Computed values

At the DFT (PBEsol) level, MgAu2TiGe2 (11-20) (R3m) (6.4 Å slab) shows an ionisation energy of 4.48 eV.

According to PBE0@PBE, the (001) surface of cotunnite-type ZrO2 (Pnma) (12.9 Å film) has an ionisation energy of 9.18 eV.

According to DFT (LDA), wolframite-type scandium orthotantalate (001) (5.1 Å slab) has an ionisation energy of 7.11 eV.

According to hybrid DFT (HSE06), OsRuAs4 (110) (P2/m) (5.3 Å slab) has an ionisation energy of 4.85 eV.

According to DFT (LDA), the (010) surface of Cd2SnO4 (Pbam) (5.0 Å film) has an ionisation energy of 6.04 eV.

At the DFT (PBE) level, a two-dimensional structure of HgSbSe2S (remark: doubtful) shows an ionisation energy of 5.58 eV.

At the rSCAN level, rock-salt aluminium nitride (001) (8.1 Å slab) shows an ionisation energy of 5.03 eV. In the lab, AlN (P63mc) shows an ionisation energy of 9.5 eV (air-exposed epitaxial film, unchanged after sputter and anneal, synchrotron ARUPS).

At the DFT (r2SCAN) level, ordered Ga0.5Al0.5Sb0.5As0.5 (11-20) (R3m) (8.3 Å slab) shows an ionisation energy of 5.15 eV.

At the hybrid DFT (HSE06) level, zirconium replacing hafnium in a sheet of hafnium chloronitride (1-in-8 replacement) shows an ionisation energy of 7.43 eV.

According to HSE06@PBE, PbSnSeTe (11-20) (R3m) (6.6 Å slab) has an ionisation energy of 4.60 eV.

According to rVV10, a two-dimensional structure of orthorhombic germanium(II) selenide (N = 3 layers) (remark: doubtful: the k-points may have missed a band edge, or a crossing of bands) has an ionisation energy of 4.82 eV. In experiments on GeSe (orthorhombic (GeS-type, Pnma)), the ionisation energy is 5.47 eV (photoemission).

At the DFT (LDA) level, a sheet of In3GaSe3S (remark: doubtful) shows an ionisation energy of 6.31 eV.